Computed values

compound	symmetry	case	theory	remark	result	experiment
ScPt2Zn	P4/mmm, no. 123	-	GGA-PBEsol	-	mean ρ0 × λ over crystal directions 13.96 10⁻¹⁶ Ω m²; ρ0λ within the basal plane 10.10 10⁻¹⁶ Ω m²; ν_VRH 0.364	-
LaScSi	I4/mmm	-	PET-OMAD-S (machine-learned potential)	-	VRH shear modulus G 26.05 GPa; E_VRH 69.39 GPa; C11 168.0 GPa; C12 -19.58 GPa; C13 52.04 GPa; C33 114.8 GPa	-
LaMnAs	P4/nmm, no. 129	-	vdW-DF-C09	-	near-Fermi-level density of states (DOS, window half-width ≈ 0.2 eV) 0.756 states/eV per atom; spin polarization near EF -57.69 %; largest atomic spin magnetic moment 1.444 μB	-
B2 NiAl	Pm-3m	+2% uniaxial strain along [110], other dimensions held	r²SCAN	-	near-Fermi-level density of states (DOS, window half-width ≈ 0.2 eV) 0.414 states/eV per atom; average band velocity magnitude at EF 7.031 10⁵ m/s; E_strained − E_unstrained 4.789 meV/atom; uniaxial stress (+ tensile, − compressive) 6.357 GPa	-
Ga3AlN2P2	Cm, no. 8	-	GGA-PBEsol	-	min. optical phonon freq. at Γ (imag. as negative) 77.99 cm-1	-
CdSnZn2Te4	I-4, no. 82	-	LDA	-	volume 31.7 Å^3/atom	-
CaCdAl8O14	C2, no. 5	-	r2SCAN+D4	doubtful	hole effective mass (harmonic mean over directions) 1.620 mₑ	-
Mo4C3	I4/mmm, no. 139	-	r²SCAN	-	calculated band-gap energy 0.00 eV	-
Li3PSe4	Pmn21, no. 31	external pressure of 3 GPa	HSE	-	calculated Eg^dir 2.989 eV	-
TiIn	P21/m, no. 11	-	GGA-PBEsol	doubtful: it relaxed to a cell whose proportions differ from the given one's by over 8%	λe-ph 0.358; electronic MFP λe (T = 300 K) 3.813 nm	-
α-BaZrP2O8	C2/m	-	r²SCAN	-	formation energy from the elements -3.08 eV atom⁻¹	-
CdZnS2	P-4m2, no. 115	-	GGA-PBEsol	-	min. optical phonon freq. at Γ (imag. as negative) 67.45 cm-1	-
BeMg2Zn2Te5	R3m, no. 160	under uniaxial strain of -2.4% in the [1-100] direction	r²SCAN	-	volume 29.0 Å^3/atom	-
Ru2RhAl	P2/m, no. 10	-	LDA	-	near-Fermi-level density of states (DOS, window half-width ≈ 0.2 eV) 1.042 states/eV per atom; average band velocity magnitude at EF 3.437 10⁵ m/s	-
rhombohedral Sb	-	+0.5% (11-20) biaxial strain	PBEsol+SOC	-	volume 30.1 Å^3/atom	unstrained Sb (R-3m): volume 30.14 Å³/atom (diffraction)
InTlBi2	I-42d	-	LDA	-	near-Fermi-level density of states (DOS, window half-width ≈ 0.2 eV) 0.136 states/eV per atom	-